DFT results

- Pb2ZnSnTe4 in P4/mmm, at 1.5 GPa: HSE computed energy gap 0.0 eV
- RuCu3Ga5 in I-4m2, on the lattice of RuCu3Al5: r²SCAN computed energy gap 0.0 eV
- MnAl2 in P4/mmm: GGA-PBEsol formation energy from the elements -0.2 eV per atom
- Ti3Co5Al2 in P4/mmm, +2.4% biaxial strain in the (001) plane: WC electronic DOS in a window of about ±0.2 eV centered on the Fermi energy 0.848 states/eV per atom, spin polarization around the Fermi energy 0.56 %, highest spin magnetic moment among all atomic sites 0.080 Bohr magnetons
- HfSnPt2S8 in P2/m, +1% biaxial strain in the (001) plane: rVV10 cell volume per atom 21 Å³ per atom
- AuSn2Bi in P4/mmm: r²SCAN cell volume per atom 26 Å³ per atom
- KTlRuF6 in F-43m: WC (remark: doubtful: it includes the strain energy of another functional's geometry) formation energy from the elements -2.0 eV per atom
- CdMg4S2Se3 in Imm2: r²SCAN+rVV10 formation energy from the elements -1.4 eV per atom
- WAlO4 in Cmmm, -1.5% uniaxial strain along [010]: PET-OMAD-S (machine-learned potential) cell volume per atom 10 Å³ per atom [observed: unstrained WAlO4 (C2/m): volume 9.78 Å³/atom (diffraction)]
- InGaB2N4 in I-42m: GGA-PBEsol C13 167.5 GPa, C33 446.6 GPa, C44 157.7 GPa, Poisson's ratio (Voigt–Reuss–Hill average) 0.255, theoretical Vickers hardness (Hv, empirical model) 21.13 GPa, aggregate compressional wave velocity VP 8.453 km/s
- C8H10 in P21/c, at 2 GPa: OFR2 electron effective mass 1.92 m₀
- CsBiSe2 in R3m: PET-MAD-S 1.6 (machine-learned potential) shear modulus (VRH average) 17.35 GPa, E_VRH 44.09 GPa, C11 51.80 GPa, C12 21.10 GPa, C13 20.34 GPa, C33 61.93 GPa
- Co4Rh in I4/m: PET-OMat-S (machine-learned potential) cell volume per atom 12 Å³ per atom
- YZn4In in Cmmm: LDA electronic DOS in a window of about ±0.2 eV centered on the Fermi energy 0.312 states/eV per atom
- Ba2MoWO8 in I-4: HSE lattice constant a 5.641 Å, lattice constant c 12.75 Å, ρ_calc 5.585 g/cm3, mean NN distance 1.937 Å
- Gd2B3C2 in Cmmm, +1.5% uniaxial strain along [001], other dimensions held: PBEsol+U electronic DOS in a window of about ±0.2 eV centered on the Fermi energy 0.291 states/eV per atom, spin polarization around the Fermi energy -3.25 %, highest spin magnetic moment among all atomic sites 6.922 Bohr magnetons
- Te2Se in P63mc, +1.5% uniaxial strain along [0001]: rev-vdW-DF2 electron effective mass 0.09 m₀
- Cd3Zn2STe4 in Cm, at 1 GPa: HSE electron effective mass 0.12 m₀
- C4H7I2NTe2 in Cc, +2.4% uniaxial strain along [001]: HSE computed minimum vertical band gap 2.803 eV, mh* (harmonic average over directions) 3.479 m₀, strain energy 0.178 meV per atom, tension-positive uniaxial stress 0.126 GPa
- Cr5AlSi4 in P4/mmm: PBEsol+DMFT computed energy gap 0.0 eV
- IrAl5 in P4/mmm: r²SCAN ρ_calc 5.915 g/cm3, mean NN distance 2.708 Å, lattice constant a 2.857 Å, lattice constant c 11.25 Å, average distance from the Ir site to its 12 nearest neighbors 2.677 Å
- BaZn2As2 in P-3m1, +1% biaxial strain in the (0001) plane: GGA-PBEsol absorption edge at α = 10 μm⁻¹ 1.326 eV, reflectivity at 589 nm 41.39 %, n(589 nm) 3.803, imaginary part of the refractive index at 589 nm 1.699, n(193 nm) 0.969, imaginary part of the refractive index at 193 nm 2.200
- ScPd6Sb in P4/mmm, +2.4% biaxial strain in the (100) plane, other dimensions held: v2-sregTM electronic DOS in a window of about ±0.2 eV centered on the Fermi energy 0.376 states/eV per atom
- C7H4NiO2S7 in C2/c, at 4 GPa: HSE06+D3(BJ) electron effective mass 2.04 m₀
- Ag4SiGeS6 in P1: MS2 computed minimum vertical band gap 1.188 eV
- SnGePb10 in P3m1: r²SCAN bulk modulus K 32 GPa
- LuPdAl in Pnma, +3% uniaxial strain along [001]: r²SCAN longest Pd bond length in the first coordination shell 2.977 Å, average transverse strain -1.080 %
- La3Ni2S6 in I4/mmm, +2.4% biaxial strain in the (001) plane: optB86b-vdW electronic DOS in a window of about ±0.4 eV centered on the Fermi energy 0.619 states/eV per atom
- C10H8N2 in P21/c, at 4.5 GPa: rVV10 mh* (harmonic average over directions) 2.172 m₀
- C2H6Zn in P21/c, at 0.5 GPa: r²SCAN+D3(BJ) computed minimum vertical band gap 4.883 eV
- Nb5Pb in Cmmm, +1% biaxial strain in the (010) plane: v2-sregTM computed energy gap 0.0 eV
- Mg3Y2O6 in R3m: MACE-MPA-0 (machine-learned potential) bulk modulus K 100 GPa